Q: What does DFT (PBEsol) give for the (010) surface of Mg3PdAu (space group Cmcm) (7.9 Å film) (remark: doubtful)?
A: The average DOS within approximately ±0.2 eV of the Fermi level is 0.293 states/eV per atom.

Q: What does r2SCAN meta-GGA give for the (001) surface of Mg2Ga2Al3 (space group C2/m) (13.3-Å-thick slab)?
A: The average DOS within approximately ±0.2 eV of the Fermi level is 0.450 states/eV per atom.

Q: What does vdW-DF-cx give for a two-dimensional crystal of ZrSnSe4 (space group P2/m) (layer number N = 1)?
A: The average DOS within approximately ±0.2 eV of the Fermi level is 0.208 states/eV per atom.

Task: estimate the r2SCAN meta-GGA result for the (001) surface of Ca2AgIn (space group Pmma) (10.5-Å-thick slab) (remark: doubtful).
Answer: average DOS within approximately ±0.2 eV of the Fermi level 0.717 states/eV per atom

Q: What does HSE06 hybrid DFT give for CeIrGe3 (space group I4mm)?
A: The average DOS within approximately ±0.2 eV of the Fermi level is 0.221 states/eV per atom, the spin polarization near the Fermi level is -4.00 % and the largest on-site spin moment is 0.984 Bohr magnetons.
Measurements on CeIrGe3 (I4mm) find an ordered moment of 0.62 μB (for Ce, 1.5 K, powder neutron diffraction).

Q: What does DFT (PBEsol) give for the (0001) surface of PtNi2Sn4 (space group R-3m) (8.9-Å-thick slab)?
A: The average DOS within approximately ±0.2 eV of the Fermi level is 0.524 states/eV per atom.

Task: estimate the optB88-vdW result for the (110) surface of V5RhPt4 (space group P4/mmm) (7.6-Å-thick slab).
Answer: average DOS within approximately ±0.2 eV of the Fermi level 1.316 states/eV per atom

Task: estimate the vdW-DF3-opt2 result for the (10-10) surface of LaPt4Zn2Al (space group R-3m) (6.2-Å-thick slab).
Answer: average DOS within approximately ±0.2 eV of the Fermi level 0.437 states/eV per atom